Simulation summary

With DFT-PBEsol, we obtain for Cu2Se3Si [P2_1/c] (+0.75% biaxial strain in the (001) plane) a CBM effective mass of 0.12 mₑ.

Calculations on CoGeMn [P6_3/mmc] with DFT-PBEsol yield a cell volume per atom of 12 Å3/atom.

Calculations on Ba3Ge2Si2 [Immm] (at 3 GPa) with r2SCAN-L yield a DOS near EF (about ±0.2 eV) of 0.515 states/eV per atom.

With DFT-r2SCAN, we obtain for Ag4S2SiSnTe4 [Cm] (+1.2% uniaxial strain along [010]) a theoretical minimum direct band gap of 0.555 eV.

Calculations on Mo14NbTi [Cmmm] (+3% uniaxial strain along [001]) with PET-MAD-S 1.6 (machine-learned potential) yield a cell volume per atom of 16 Å3/atom.

With rMS-RPBEl, we obtain for Co3Ir [Pm-3m] (remark: doubtful) a DOS near EF (about ±0.2 eV) of 0.871 states/eV per atom and a spin polarization around the Fermi energy of -36.53 %.

Calculations on BiCsSe2 [R3m] with DFT-HSE06 yield a ΔEf of -0.8 eV/atom.

Calculations on indium bismuthide [P4/nmm] (+2.4% biaxial strain in the (110) plane) with DFT-HSE06 yield a theoretical bandgap of 0.0 eV.

Calculations on defect chalcopyrite CdAl2Se4 [I-4] (+0.8% biaxial strain in the (001) plane) with DFT (LDA) yield an elastic strain energy of 0.439 meV atom⁻¹ and a mean in-plane stress σ∥ (positive = tensile) of 0.357 GPa.

With DFT-r2SCAN, we obtain for HfN4TiV2 [Pmm2] a cell volume per atom of 10 Å3/atom.

Calculations on AlCu4 [I4/m] with DFT-r2SCAN yield a cell volume per atom of 12 Å3/atom.

Calculations on Sb4Te3 [R-3m] with MACE-MPA-0 (machine-learned potential) yield a ΔEf of -0.1 eV/atom.

With SOGGA, we obtain for CuNi2Sn [Amm2] (on the lattice of Ni2AgSn) a R at 589 nm of 48.67 %, a n(589 nm) of 2.707, a k at 589 nm of 2.712, a n(193 nm) of 1.266 and a k at 193 nm of 2.253.

Calculations on BLiN2Zn [I-4m2] with PET-OMAD-S (machine-learned potential) yield a lowest zone-center optical phonon frequency (negative if imaginary) of 196.5 cm⁻¹.

With rMS-RPBEl, we obtain for C4Ge3 [C2/m] (remark: doubtful: it includes the strain energy of another functional's geometry) a ΔEf of 0.6 eV/atom.

Calculations on Pt3In2 [P63/mmc] with MS1 yield a theoretical bandgap of 0.0 eV. Measurements on it find a band gap of 0 eV (a metal, no gap).